Task: estimate the r²SCAN result for tetragonal TmCu2Ge2 (I4/mmm, tetragonal).
Answer: electrical resistivity at 300 K 13.0 μΩ·cm

Q: What does PBEsol + spin-orbit coupling give for cubic Sr2Ir (Fm-3m, cubic)?
A: The electrical resistivity at 300 K is 38.0 μΩ·cm.

Q: What does r²SCAN give for Zr5Ge3N (P63/mcm)?
A: The electrical resistivity at 300 K is 64.0 μΩ·cm.

Q: What does r²SCAN give for Sc4Ni3Rh (Pmmm)?
A: The electrical resistivity at 300 K is 9.4 μΩ·cm.

Q: What does r²SCAN give for VB3 (C2/m)?
A: The electrical resistivity at 300 K is 14.0 μΩ·cm.

Task: estimate the r²SCAN result for orthorhombic Mo3NiB3 (Cmcm, orthorhombic).
Answer: electrical resistivity at 300 K 24.0 μΩ·cm

Q: What does r²SCAN give for tetragonal Ti8AlC4 (I4/m, tetragonal)?
A: The electrical resistivity at 300 K is 52.0 μΩ·cm.

Q: What does r²SCAN give for antiperovskite Y3SnC?
A: The electrical resistivity at 300 K is 33.0 μΩ·cm.

Q: What does PBEsol give for tetragonal Ba2ScO4 (I4/mmm, tetragonal)?
A: The electrical resistivity at 300 K is 300.0 μΩ·cm.

Q: What does r²SCAN give for rhombohedral Ca3LaMg8 (R3m, rhombohedral)?
A: The electrical resistivity at 300 K is 31.0 μΩ·cm.

Q: What does PBEsol give for cubic Co2CrAl (Fm-3m, cubic)?
A: The electrical resistivity at 300 K is 120.0 μΩ·cm.
Experimentally, it has a resistivity of 57 μΩ cm (L2_1, polycrystal, annealed 1100 K).

Task: estimate the r²SCAN result for orthorhombic ScNiGa2 (Cmcm, orthorhombic).
Answer: electrical resistivity at 300 K 20.0 μΩ·cm

Q: What does r²SCAN give for monoclinic Sc3Se2S2 (C2/m, monoclinic)?
A: The electrical resistivity at 300 K is 33.0 μΩ·cm.

Q: What does r²SCAN give for tetragonal CaCu4P2 (P42/mnm, tetragonal)?
A: The electrical resistivity at 300 K is 17.0 μΩ·cm.

Task: estimate the PBEsol + spin-orbit coupling result for rock salt CdTe (Fm-3m, cubic).
Answer: electrical resistivity at 300 K 95.0 μΩ·cm

Q: What does r²SCAN give for Nb8In (I4/mmm)?
A: The electrical resistivity at 300 K is 51.0 μΩ·cm.

Task: estimate the r²SCAN result for cubic Rh6SnSb (Fm-3m, cubic).
Answer: electrical resistivity at 300 K 31.0 μΩ·cm

Task: estimate the r²SCAN result for LiGa (Fd-3m) (remark: Its bands change steeply within kT of the Fermi level, as in a semimetal, so the values depend strongly on where the functional puts the bands' edges).
Answer: electrical resistivity at 300 K 37.0 μΩ·cm

Task: estimate the r²SCAN result for BaCuIn2Ge (I4mm).
Answer: electrical resistivity at 300 K 21.0 μΩ·cm

Task: estimate the r²SCAN result for CaYPt2 (P4/mmm).
Answer: electrical resistivity at 300 K 6.9 μΩ·cm

Task: estimate the r²SCAN result for tetragonal CaCu2Ge2 (I4/mmm, tetragonal).
Answer: electrical resistivity at 300 K 10.0 μΩ·cm

Task: estimate the r²SCAN result for Pt2Mo-type VNi2 (Immm).
Answer: electrical resistivity at 300 K 14.0 μΩ·cm

Task: estimate the PBEsol result for BaCr2As2 (I4/mmm).
Answer: electrical resistivity at 300 K 67.0 μΩ·cm
Measurements on it find a resistivity of 136 μΩ cm (ThCr2Si2 type tetragonal, single crystal, in the basal plane, 300 K, electrical transport).

Q: What does r²SCAN give for HfRuPtZn (F-43m)?
A: The electrical resistivity at 300 K is 9.5 μΩ·cm.

Task: estimate the PBEsol + spin-orbit coupling result for tetragonal Ir2ZnAl (P4/mmm, tetragonal).
Answer: electrical resistivity at 300 K 4.4 μΩ·cm

Q: What does r²SCAN give for orthorhombic Sc4ZrN5 (Immm, orthorhombic)?
A: The electrical resistivity at 300 K is 16.0 μΩ·cm.

Q: What does r²SCAN give for tetragonal CaGaN (P4/nmm, tetragonal)?
A: The electrical resistivity at 300 K is 14.0 μΩ·cm.

Q: What does PBEsol + spin-orbit coupling give for D022 TaNi3?
A: The electrical resistivity at 300 K is 9.8 μΩ·cm.

Q: What does r²SCAN give for cubic Rh2Zn11 (I-43m, cubic)?
A: The electrical resistivity at 300 K is 24.0 μΩ·cm.

Task: estimate the r²SCAN result for tetragonal MgTa3Ru4 (I4/mmm, tetragonal).
Answer: electrical resistivity at 300 K 47.0 μΩ·cm

Q: What does r²SCAN give for tetragonal Pd6AlSe2 (I4mm, tetragonal)?
A: The electrical resistivity at 300 K is 80.0 μΩ·cm.

Q: What does r²SCAN give for ErZn12 (I4/mmm)?
A: The electrical resistivity at 300 K is 10.0 μΩ·cm.